Simulation summary

When unstrained Bi2 Mg1 O6 (P42/mnm) is measured, a = 4.826, c = 9.719 Å (powder).
Task: estimate the r²SCAN result for Bi2 Mg1 O6 (space group P42/mnm) (+1.5% uniaxial strain along [110]).
Answer: lattice parameter along the a axis 4.888 Å, c-axis lattice parameter 9.724 Å, density ρ 7.694 g/cm3, average distance from each atom to its closest neighbor 2.091 Å, shortest center-to-vertex distance in the O coordination polyhedron 2.074 Å and maximum first-shell O–neighbour separation r_max 2.136 Å

Q: What does r²SCAN give for Mo1 Ru1 Ta6 W4 (space group Imm2)?
A: The lattice parameter along the a axis is 4.545 Å, the lattice parameter b is 6.429 Å, the c-axis lattice parameter is 13.61 Å, the density ρ is 16.85 g/cm3 and the average distance from each atom to its closest neighbor is 2.775 Å.

Q: What does r2SCAN+D3(BJ) give for Pt1 S4 Ti1 (space group P2/m) (at 1.5 GPa)?
A: The lattice parameter along the a axis is 5.488 Å, the lattice parameter b is 3.471 Å, the c-axis lattice parameter is 5.794 Å, the density ρ is 5.586 g/cm3, the average distance from each atom to its closest neighbor is 2.397 Å and the ⟨d⟩ from the S site to its 3 NNs is 2.408 Å.

Measurements on C6H5I2N (P212121) find a = 4.387, b = 10.963, c = 16.978 Å (200 K, diffraction, on the paper's own axes).
Q: What does r2SCAN+D3(BJ) give for C6H5I2N (space group P212121) (-1% biaxial strain in the (010) plane)?
A: The lattice parameter along the a axis is 4.345 Å, the lattice parameter b is 10.96 Å, the c-axis lattice parameter is 16.76 Å, the density ρ is 2.870 g/cm3, the average distance from each atom to its closest neighbor is 1.279 Å and the shortest center-to-vertex distance in the H coordination polyhedron is 1.012 Å.

In experiments on Cl (Cmce), a = 6.24, b = 4.48, c = 8.26 Å (113 K, diffraction, on the paper's own axes) and the density is 2030 kg/m³ (orthorhombic).
Task: estimate the r2SCAN+D3(BJ) result for Cl (space group Cmce).
Answer: lattice parameter along the a axis 6.298 Å, lattice parameter b 4.066 Å, c-axis lattice parameter 8.172 Å, density ρ 2.250 g/cm3 and average distance from each atom to its closest neighbor 2.000 Å

Task: estimate the GGA-PBEsol result for Sn4 V1 (space group I-42m).
Answer: lattice parameter along the a axis 6.040 Å, c-axis lattice parameter 6.477 Å, density ρ 7.389 g/cm3, average distance from each atom to its closest neighbor 2.720 Å, shortest center-to-vertex distance in the V coordination polyhedron 2.720 Å and maximum first-shell V–neighbour separation r_max 2.745 Å

Q: What does HSE06 give for Hg1 Mg2 Se4 Zn1 (space group Cm) (-2% uniaxial strain along [100])?
A: The lattice parameter along the a axis is 13.69 Å, the lattice parameter b is 4.218 Å, the c-axis lattice parameter is 7.310 Å, the density ρ is 5.031 g/cm3, the average distance from each atom to its closest neighbor is 2.526 Å and the shortest center-to-vertex distance in the Se coordination polyhedron is 2.456 Å.

Measurements on FeSi (P213) at ambient pressure find a = 4.482 Å. Measurements on FeSi (cubic, P213) at ambient pressure find a density of 6.21 g/cm³.
Task: estimate the r²SCAN result for ε-FeSi (space group P213) (at 12 GPa).
Answer: lattice parameter along the a axis 4.340 Å, density ρ 6.818 g/cm3, average distance from each atom to its closest neighbor 2.230 Å, shortest center-to-vertex distance in the Fe coordination polyhedron 2.230 Å, maximum first-shell Fe–neighbour separation r_max 2.663 Å and relative volume variation -4.316 %

Measurements on Zn2SiO4 (Imma) find a = 5.74, b = 11.507, c = 8.396 Å (diffraction, on the paper's own axes) and a density of 5.34 g/cm³ (beta (modified spinel)).
Q: What does r²SCAN give for Zn2SiO4-V?
A: The lattice parameter along the a axis is 5.750 Å, the lattice parameter b is 11.52 Å, the c-axis lattice parameter is 8.395 Å, the density ρ is 5.326 g/cm3, the average distance from each atom to its closest neighbor is 1.792 Å and the shortest center-to-vertex distance in the Si coordination polyhedron is 1.638 Å.

Task: estimate the HSE06 result for Br4 Rb2 S1 (space group I4/mmm).
Answer: lattice parameter along the a axis 7.677 Å, c-axis lattice parameter 9.283 Å, density ρ 3.172 g/cm3 and average distance from each atom to its closest neighbor 2.807 Å

Q: What does r²SCAN give for Cu3 La1 P2 (space group P-3m1)?
A: The lattice parameter along the a axis is 4.030 Å, the c-axis lattice parameter is 6.834 Å, the density ρ is 6.762 g/cm3 and the average distance from each atom to its closest neighbor is 2.513 Å.

Task: estimate the r²SCAN result for Bi2 Ga1 In1 (space group I-42d).
Answer: lattice parameter along the a axis 6.564 Å, c-axis lattice parameter 13.05 Å, density ρ 7.116 g/cm3, average distance from each atom to its closest neighbor 2.798 Å, shortest center-to-vertex distance in the Ga coordination polyhedron 2.757 Å and maximum first-shell Ga–neighbour separation r_max 2.757 Å

Task: estimate the HSE06+D3 result for C10H6S2 (space group P-1) (at 1 GPa).
Answer: lattice parameter along the a axis 5.662 Å, lattice parameter b 7.469 Å, c-axis lattice parameter 9.424 Å, density ρ 1.632 g/cm3, average distance from each atom to its closest neighbor 1.219 Å and shortest center-to-vertex distance in the S coordination polyhedron 1.716 Å

Task: estimate the GGA-PBEsol result for Ca2 Co2 N3 (space group C2/m) (at 10 GPa).
Answer: lattice parameter along the a axis 9.667 Å, lattice parameter b 3.205 Å, c-axis lattice parameter 5.380 Å, density ρ 4.999 g/cm3, average distance from each atom to its closest neighbor 1.970 Å and shortest center-to-vertex distance in the Co coordination polyhedron 1.815 Å

Q: What does r²SCAN give for YRuPO (space group P4/nmm) (-1% biaxial strain in the (001) plane)?
A: The lattice parameter along the a axis is 3.925 Å, the c-axis lattice parameter is 8.025 Å, the density ρ is 6.365 g/cm3, the average distance from each atom to its closest neighbor is 2.272 Å, the shortest center-to-vertex distance in the Ru coordination polyhedron is 2.304 Å and the maximum first-shell Ru–neighbour separation r_max is 2.304 Å.

Q: What does r2SCAN+D3(BJ) give for Pt2 S1 Se5 Ti1 (space group P3m1) (+2% biaxial strain in the (0001) plane)?
A: The lattice parameter along the a axis is 3.712 Å, the c-axis lattice parameter is 16.14 Å, the density ρ is 7.458 g/cm3, the average distance from each atom to its closest neighbor is 2.518 Å, the shortest center-to-vertex distance in the Pt coordination polyhedron is 2.441 Å and the maximum first-shell Pt–neighbour separation r_max is 2.512 Å.